WC-type MoP by DFT-PBEsol => volume 14.1 Å3/atom; vs experiment: volume = 14.35 Å³/atom (diffraction)
Mo1 P4 [C2/c, No. 15], (010) surface, film 11.1 angstroms in thickness by DFT-PBEsol => electron work function 3.92 eV
Ag4 Br3 Cl1 [Pm-3m, No. 221] by DFT (LDA) => ΔHf -0.51 eV/atom
Pb3 S1 Se1 Te1 [P3m1, No. 156], (11-20) surface, film 6.5 angstroms in thickness by PW91 (remark: doubtful: it includes the strain energy of another functional's geometry) => specific surface energy 0.42 J m⁻²
CuPt-ordered InAlP2 [R3m, No. 160], (11-20) surface, film 6.1 angstroms in thickness by LAK => ionization energy 5.73 eV
Al1 As1 Ga2 P2 [P3m1, No. 156], neutral native Ga interstitial, relative to the pure elements, supercell of 24 atoms by PBE+D3 (remark: doubtful: it includes the strain energy of another functional's geometry) => formation energy E_f 3.12 eV
β-Si3N4 [P63/m], neutral N vacancy (site 1 of 2), 28-atom cell by DFT (LDA) => net spin magnetic moment per cell 1 μ_B, largest on-site spin moment 0.047 μ_B
Mo2 Nb1 S8 Ti1 [P3m1, No. 156], substitutional Sb on the Mo site (site 2 of 2), 1/6 substitution by PBE+D3(BJ) => lattice constant a 3.272 Å, lattice constant c 23.73 Å, mean distance between the dopant and its 6 nearest neighbours 2.610 Å, ΔV_atom/V_atom 2.910 %
In3 P1 Sb2 [P3m1, No. 156], (11-20) surface, film 9.1 angstroms in thickness by DFT-PBE => ionization energy 4.76 eV
A15 Nb3Ge [Pm-3n, No. 223] by rSCAN => near-Fermi-level density of states (DOS, window half-width ≈ 0.4 eV) 1.073 states/eV per atom
C [Fd-3m, No. 227] by DFT (LDA) => Hill-averaged shear modulus GH 540.5 GPa, Young's modulus (Voigt–Reuss–Hill average) 1169 GPa, c11 1098 GPa, c12 150.1 GPa, c44 589.9 GPa, ν (Hill average) 0.082; vs experiment: shear modulus = 540 GPa (diamond), Young's modulus = 1200 GPa (diamond, natural diamond), C11 = 1079 GPa (cubic, single crystal), C12 = 125 GPa (diamond, single crystal, 298 K, adiabatic), C44 = 576 GPa (diamond, 300 K), Poisson's ratio = 0.07 (diamond, 298 K)
Al1 Ga2 P2 Sb1 [P3m1, No. 156] by PET-MAD-S 1.6+D3(BJ) (machine-learned potential) => ΔHf -0.35 eV/atom